DFT results

Crystal  Symmetry  System  observed  Functional  Remark  Result
fcc Rh  -  -  shear modulus = 147 GPa (fcc), Young's modulus = 386 GPa (293 K, 99% purity), C11 = 413 GPa (single crystal), C12 = 194 GPa (single crystal)  GGA-PBEsol  -  density of states within about 0.2 eV of the Fermi level 1.264 states/eV per atom; mean Fermi velocity 6.233 10⁵ m/s; shear modulus (Hill average) 175.0 GPa; Young's modulus (Hill average) 438.5 GPa; elastic constant C11 470.2 GPa; elastic constant C12 208.9 GPa
Al2COTi4  P-3m1  -  -  GGA-PBEsol  -  energy of formation -1.16 eV per atom
ordered Ga0.4Al0.6N  I-4m2  at 6 gigapascals  -  PBE+D3  -  mean electron mass 0.27 electron masses
ordered CdSe0.5Te0.5  P3m1  (0001)-plane biaxial strain: -1.5%  -  GGA-PBE  -  energy relative to the unstrained cell 3.563 meV/atom; mean in-plane stress, positive in tension -1.104 GPa
Na2SnPbI6  P4/mmm  at 6 GPa  -  PET-OMAD-S (machine-learned potential)  without LO-TO splitting  top optical phonon 184 cm⁻¹
Cs2GeI6  Fm-3m  -3.6% strain applied along the [110] axis  -  r²SCAN  -  energy relative to the unstrained cell 3.072 meV/atom; uniaxial stress, positive in tension -0.709 GPa
Ga3InN6Sc2  Pm  +2% biaxial (001) strain at constant perpendicular cell length  -  GGA-PBEsol  -  mean distance to the nearest neighbour 2.144 Å; shortest distance from Ga to its first shell of neighbours 2.070 Å; longest distance from Ga to its first shell of neighbours 2.390 Å
MoSSe  -  atomically thin sheet  -  GGA-PBEsol  -  lattice constant a 3.202 Å; mean distance to the nearest neighbour 2.435 Å; height between the outermost atoms 3.224 Å; shortest distance from Mo to its first shell of neighbours 2.397 Å; longest distance from Mo to its first shell of neighbours 2.511 Å
FeGeNb  Ima2  -  -  GGA-PBE  -  theoretical gap between filled and empty bands at the mesh's k-points, which can be wider than the band gap (0 if under 0.1 eV) 0.00 eV
Bi2Se  P-3m1  -  -  PBE+D3(BJ)  -  lattice constant a 4.174 Å; lattice constant c 24.05 Å; density 9.096 g/cm³; mean distance to the nearest neighbour 3.017 Å
Be3Na2S4  P-6m2  (0001)-plane biaxial strain: +2.4%  -  PET-OMat-S (machine-learned potential)  -  energy relative to the unstrained cell 10.62 meV/atom; mean in-plane stress, positive in tension 3.303 GPa
Au2InSnSb2  R3m  -  -  PBE+D3(BJ)  -  density of states within about 0.2 eV of the Fermi level 0.434 states/eV per atom
AgCl2Li  R-3m  -1% strain applied along the [0001] axis  -  MACE-MPA-0+D3(BJ) (machine-learned potential)  -  energy relative to the unstrained cell 0.237 meV/atom; uniaxial stress, positive in tension -0.400 GPa
rutile (O2Ti)  -  -1.2% strain applied along the [001] axis  unstrained O2Ti (P42/mnm): volume = 10.39 Å³/atom (diffraction)  Buckingham (force field)  -  volume 10.1 Å³ per atom
AgSn2  P6/mmm  at 6 gigapascals  -  r²SCAN  -  volume 22.3 Å³ per atom
Li2O7SrTa2  I4/mmm  +3% axial strain along [001] at fixed cross-section  Li2O7SrTa2 (Cmcm): optical gap = 3.9 eV (roughly, at an unstated temperature, by diffuse reflectance, on a powder)  GGA-PBEsol  -  theoretical smallest direct gap 2.561 eV
Si3C2Ge  P3m1  at 3 GPa  -  DFT-LDA  -  volume 12.8 Å³ per atom
ordered Hg0.8Cd0.2Se0.2Te0.8  R3m  -  -  r²SCAN+D3(BJ)  -  energy of formation -0.24 eV per atom
Al2O4Zn spinel  Fd-3m  -  volume = 9.44 Å³/atom (diffraction)  rigid-ion Morse (force field)  -  volume 9.3 Å³ per atom
CoPdSi2  P21  -1.2% uniaxial strain along [100]  -  PW91  -  density of states within about 0.2 eV of the Fermi level 0.421 states/eV per atom
ordered CaZr0.5Ti0.5O3  P4mm  -  -  r²SCAN  doubtful  mean electron mass 0.93 electron masses
ordered Hf0.25Ti0.75O2  Cm  (100)-plane biaxial strain: +1%  -  PET-OMAD-S (machine-learned potential)  doubtful  energy relative to the unstrained cell 1.669 meV/atom; mean in-plane stress, positive in tension 2.156 GPa
In5Al3P4As4  Cm  -  -  PBE+D3(BJ)  -  mean electron mass 0.07 electron masses
Mg3WO6  R-3  -  -  rSCAN  -  theoretical band gap 3.70 eV
GeMnO3  R3c  (0001)-plane biaxial strain: -2.4%  unstrained GeMnO3 (orthopyroxene (enstatite type), Pbca): ordered moment = 4.04 μB (for Mn, 4.2 K, second Mn sublattice, neutron diffraction)  GGA-PBE  -  largest spin moment on one atom 4.262 μB; energy relative to the unstrained cell 15.87 meV/atom; mean in-plane stress, positive in tension -10.21 GPa
Cd4Mg2S3Se3  P3m1  -  -  r²SCAN  -  energy of formation -1.02 eV per atom
rock-salt PbSe  -  initial structure: R3m  volume = 28.67 Å³/atom (298 K, diffraction)  GFN1-xTB (tight binding)  -  volume 26.0 Å³ per atom
Cu5Mo  R-3c  (0001)-plane biaxial strain: +3%  -  DFT-LDA  -  volume 12.2 Å³ per atom
IPPbSr  Pmm2  -  -  PBE+D3  doubtful: the gap is so narrow that the bands may be crossed or inverted  theoretical band gap 0.07 eV
O5TiW  I4mm  -  -  DFT-LDA  doubtful  hole mass (harmonic mean over directions) 1.396 m_e
ordered Na2Mg0.5Cd0.5  I422  -  -  MS2  -  theoretical band gap 0.00 eV
ordered VW0.5Mo0.5S4  P-6m2  +1.5% biaxial (0001) strain at constant perpendicular cell length  -  RPBE  -  density of states within about 0.4 eV of the Fermi level 0.254 states/eV per atom; spin polarisation near the Fermi level -25.91 %; largest spin moment on one atom 0.759 μB